Computed values

| crystal | symmetry | case | method | result | experiment |
|---|---|---|---|---|---|
| In-Al compound InAl2 | I4/mmm | - | PET-OMAD-S (machine-learned potential) | E_f 0.13 eV/atom | - |
| SrMg2 | Fd-3m | - | PET-OMAD-S (machine-learned potential) | E − E(P63/mmc) 4.71 meV per atom | - |
| HgMgSeTe | R3m | - | LDA | volume 29.4 Å3/atom | - |
| Ru-Cu-Al compound RuCuAl4 | P4/mmm | +2.25% shear deformation between [100] and [001] | PBEsol | mean NN distance 2.503 Å; shortest Ru–neighbor distance in the first coordination shell 2.498 Å; longest Ru bond length in the first coordination shell 2.698 Å | - |
| HfSi3C4 | P3m1 | - | r2SCAN | unit cell dimension a 3.179 Å; cell length c 21.29 Å; crystal density 5.540 g/cc; mean NN distance 1.931 Å; shortest C–neighbor distance in the first coordination shell 1.871 Å; longest C bond length in the first coordination shell 2.173 Å | - |
| TaGeSi | I4mm | +0.75% (001) biaxial strain | PBE | strain perpendicular to the (001) plane -0.343 % | - |
| CrVO4 (chromium vanadium oxide) | Cmmm | - | LDA | total magnetic moment per atom 0.48 μB/atom | - |
| TaNbW2C2N2 | Pmm2 | - | PBE | calculated VBM–CBM gap 0.00 eV | - |
| Cd4S3Se | Pmm2 | +1.6% (001) biaxial strain | r2SCAN | calculated direct gap Eg,dir 1.316 eV | - |
| GaAs (gallium arsenide) | - | - | HSE06 | calculated direct gap Eg,dir 1.011 eV | band gap = 1.42 eV (zincblende, 300 K, spectroscopic ellipsometry) |
| CsPbCl2Br | P4/mmm | -3% uniaxial strain along [100], other dimensions held | PBEsol | mean NN distance 3.024 Å; shortest Br–neighbor distance in the first coordination shell 2.951 Å; longest Br bond length in the first coordination shell 2.951 Å | - |
| MgHgZn2Te4 | P-4m2 | -2.25% uniaxial strain along [100] | PBE | electron effective mass m* 0.07 m₀ | - |